We ran r2SCAN on hexagonal Mo3CrN4 in P-6m2, no. 187 (remark: doubtful) and found that its average volume per atom is 9 Å³/atom.
We ran PET-OMat-S (machine-learned potential) on monoclinic Hg2In3GaSe8 in C2, no. 5 and found that its average volume per atom is 30 Å³/atom.
When monoclinic ordered W0.5Mo0.5O3 in Pm, no. 6 is calculated with vdW-DF, the average volume per atom is 14 Å³/atom.
When trigonal InGaPSb in P3m1, no. 156 is calculated with PBE, the average volume per atom is 28 Å³/atom.
When Ti2GeSi3 in C2 is calculated with PBEsol, the average volume per atom is 14 Å³/atom.
When monoclinic NaBiO2 in C2/c, no. 15 is calculated with PBE, the average volume per atom is 16 Å³/atom. Experiment gives NaBiO2 (C2/c) a volume of 15.60 Å³/atom (diffraction).
When hexagonal Na3Sb in P63/mmc is calculated with MACE-MPA-0+D3(BJ) (machine-learned potential), the average volume per atom is 27 Å³/atom. Measurements on it find a volume of 29.48 Å³/atom (diffraction).
We ran LDA on ScCu2InO4 in C2/m and found that its average volume per atom is 13 Å³/atom.
We ran PET-OMat-S (machine-learned potential) on SrAgAs in P63/mmc and found that its average volume per atom is 26 Å³/atom. Experimentally, SrAgAs (P63/mmc) has a volume of 24.55 Å³/atom (diffraction).
When hexagonal hafnium nitride (HfN) in P63/mmc, no. 194 is calculated with PBEsol, the average volume per atom is 11 Å³/atom. In experiments on HfN (Fm-3m), the volume is 11.53 Å³/atom (diffraction).
When cubic nickel hydride (NiH) in Fm-3m, no. 225 is calculated with PBE, the average volume per atom is 6 Å³/atom.
When rhombohedral ordered PbS0.5Te0.5 in R-3m, no. 166 is calculated with PBE, the average volume per atom is 31 Å³/atom.
When ZrSnHf2Si2O12 in C2 is calculated with PBEsol, the average volume per atom is 20 Å³/atom.
When triclinic SrCaMg2O8 in P-1, no. 2 is calculated with PBE, the average volume per atom is 12 Å³/atom.
When hexagonal RhCo in P63/mmc, no. 194 is calculated with MACE-MPA-0 (machine-learned potential), the average volume per atom is 13 Å³/atom.
When rhombohedral BiAlO3 is calculated with PBEsol, the average volume per atom is 11 Å³/atom.
When rhombohedral SnSi7GeC7 in R3m, no. 160 is calculated with LDA, the average volume per atom is 12 Å³/atom.
When monoclinic Bi2Sb2Te3Se3 in Pm, no. 6 is calculated with PET-OMAD-S+D3(BJ) (machine-learned potential), the average volume per atom is 28 Å³/atom.
When orthorhombic Ta2NbCN2 in Amm2, no. 38 is calculated with MACE-MPA-0 (machine-learned potential), the average volume per atom is 12 Å³/atom.
When trigonal BeGa2Ti3 in P-3m1, no. 164 is calculated with r2SCAN, the average volume per atom is 15 Å³/atom.
We ran PBEsol on monoclinic ordered Sn1.5Si3.5C in Cm, no. 8 and found that its average volume per atom is 18 Å³/atom.
When W3Au in Fm-3m is calculated with TPSS, the average volume per atom is 16 Å³/atom.
We ran r2SCAN on monoclinic Hf4Zr2C5N in Cm, no. 8 and found that its average volume per atom is 13 Å³/atom.
When Ag4WO4 in I4/mmm is calculated with r2SCAN, the average volume per atom is 14 Å³/atom.